Simulation summary

| Crystal | Symmetry | Case | Method | Remark | Result | experiment |
|---|---|---|---|---|---|---|
| Ta4Ru | I4/m, No. 87 | - | DFT (PBEsol) | - | mean density of states in a window of roughly ±0.2 eV centred on EF 0.629 states/eV per atom; modulus of rigidity (Hill average) 83.19 GPa; Hill-averaged Young's modulus 223.3 GPa; c11 331.9 GPa; c12 171.5 GPa; c13 192.9 GPa | - |
| Zr2V2C3N | R-3m, No. 166 | - | r2SCAN+SOC | - | mean density of states in a window of roughly ±0.2 eV centred on EF 0.360 states/eV per atom | - |
| WIr2Co | I4/mmm, No. 139 | - | rVV10+SOC | - | mean density of states in a window of roughly ±0.2 eV centred on EF 0.799 states/eV per atom; largest single-site spin moment (m_max) 1.145 Bohr magnetons; maximum absolute site-resolved orbital moment m_orb 0.084 Bohr magnetons | - |
| L12 VPd3 | - | +1.5% uniaxial strain along [001] | r2SCAN+SOC | doubtful: the cells may be in different spin or electronic states, so their differences needn't come from the stated change | mean density of states in a window of roughly ±0.2 eV centred on EF 1.070 states/eV per atom; largest single-site spin moment (m_max) 1.664 Bohr magnetons | - |
| Ce2Rh3Al | R-3m | - | r2SCAN meta-GGA | - | mean density of states in a window of roughly ±0.2 eV centred on EF 1.277 states/eV per atom; Hill-averaged Poisson ratio 0.365 | - |
| Pt5PbP | P4/mmm, No. 123 | -1.2% biaxial strain in the (110) plane | r2SCAN+rVV10 | - | mean density of states in a window of roughly ±0.2 eV centred on EF 0.348 states/eV per atom; strain energy 5.808 meV/atom; mean in-plane stress (negative in compression) -4.781 GPa | - |
| Ba2AgPd3Al4 | P-4m2, No. 115 | - | DFT-LDA | - | mean density of states in a window of roughly ±0.2 eV centred on EF 0.610 states/eV per atom | - |
| W2ReSSe5 | Cm, No. 8 | +3% biaxial strain in the (001) plane, other dimensions held | r2SCAN+D3(BJ) | - | mean density of states in a window of roughly ±0.2 eV centred on EF 0.532 states/eV per atom; strain energy 20.32 meV/atom; mean in-plane stress (negative in compression) 5.110 GPa | - |
| Co2PtCu2 | R-3m, No. 166 | on the lattice of Co2NiCu2 | DFT (PBEsol) | - | mean density of states in a window of roughly ±0.2 eV centred on EF 0.776 states/eV per atom; DOS spin polarization near EF -59.05 %; largest single-site spin moment (m_max) 1.576 Bohr magnetons | - |
| cubic Laves phase UAl2 | - | - | BEEF-vdW | - | mean density of states in a window of roughly ±0.2 eV centred on EF 1.777 states/eV per atom; DOS spin polarization near EF 59.60 %; largest single-site spin moment (m_max) 2.526 Bohr magnetons | - |
| Mn3Co5Pt2 | P3m1, No. 156 | - | r2SCAN meta-GGA | doubtful | mean density of states in a window of roughly ±0.2 eV centred on EF 0.704 states/eV per atom; largest single-site spin moment (m_max) 3.527 Bohr magnetons | - |
| MgSn2Bi2 | R-3m, No. 166 | - | OFR2 | - | mean density of states in a window of roughly ±0.2 eV centred on EF 0.315 states/eV per atom | - |
| ScZnAlSn | Pmmm, No. 47 | - | DFT-LDA | - | mean density of states in a window of roughly ±0.2 eV centred on EF 0.405 states/eV per atom; average electron speed at the Fermi level 6.334 10⁵ m/s; modulus of rigidity (Hill average) 48.72 GPa; Hill-averaged Young's modulus 123.2 GPa; Hill-averaged Poisson ratio 0.265; speed of sound (longitudinal, polycrystalline) 5.031 km/s | - |
| L21 NbCo2Al | - | - | LAK | - | mean density of states in a window of roughly ±0.2 eV centred on EF 0.205 states/eV per atom; average electron speed at the Fermi level 4.480 10⁵ m/s; DOS spin polarization near EF 96.27 %; largest single-site spin moment (m_max) 1.368 Bohr magnetons | ordered moment = 0.67 μB (for Co) |
| RuNiAl2 | P4/mmm, No. 123 | - | r2SCAN+rVV10 | - | mean density of states in a window of roughly ±0.2 eV centred on EF 0.338 states/eV per atom; average electron speed at the Fermi level 5.423 10⁵ m/s | - |
| Rh7Ag | Fm-3m, No. 225 | -1.2% biaxial strain in the (001) plane | HSEsol | - | mean density of states in a window of roughly ±0.2 eV centred on EF 0.862 states/eV per atom; strain energy 4.707 meV/atom; mean in-plane stress (negative in compression) -4.940 GPa | - |
| MnAg2Sn | Fm-3m | on the lattice of MnPd2Sn | OFR2 | - | mean density of states in a window of roughly ±0.2 eV centred on EF 0.314 states/eV per atom; average electron speed at the Fermi level 7.638 10⁵ m/s; DOS spin polarization near EF -31.31 %; largest single-site spin moment (m_max) 3.833 Bohr magnetons | - |
| ZrNiGe | P4/nmm, No. 129 | at 15 GPa | r2SCAN meta-GGA | - | mean density of states in a window of roughly ±0.2 eV centred on EF 0.457 states/eV per atom | - |
| TiTaCo5Pt | Pmm2 | - | BLYP | - | mean density of states in a window of roughly ±0.2 eV centred on EF 1.095 states/eV per atom | - |
| MnFe2PtPd2 | P2/m, No. 10 | on the lattice of MnFe2PtNi2 | GAM | - | mean density of states in a window of roughly ±0.2 eV centred on EF 0.587 states/eV per atom; DOS spin polarization near EF -48.84 %; largest single-site spin moment (m_max) 3.577 Bohr magnetons | - |
| NbV2Ge6 | C222 | -0.75% biaxial strain in the (010) plane | DFT (PBEsol) | - | mean density of states in a window of roughly ±0.2 eV centred on EF 0.554 states/eV per atom; strain energy 2.060 meV/atom; mean in-plane stress (negative in compression) -2.892 GPa | - |
| NiO | - | 2D form | DFT-LDA | - | mean density of states in a window of roughly ±0.2 eV centred on EF 0.749 states/eV per atom; DOS spin polarization near EF -31.81 %; largest single-site spin moment (m_max) 0.763 Bohr magnetons | - |
| ZrCoGa5 | P4/mmm | - | PBEsol+SOC | - | mean density of states in a window of roughly ±0.2 eV centred on EF 0.377 states/eV per atom | - |
| U2Co2Ga | P4/mbm, No. 127 | - | r2SCAN meta-GGA | doubtful | mean density of states in a window of roughly ±0.2 eV centred on EF 1.250 states/eV per atom | - |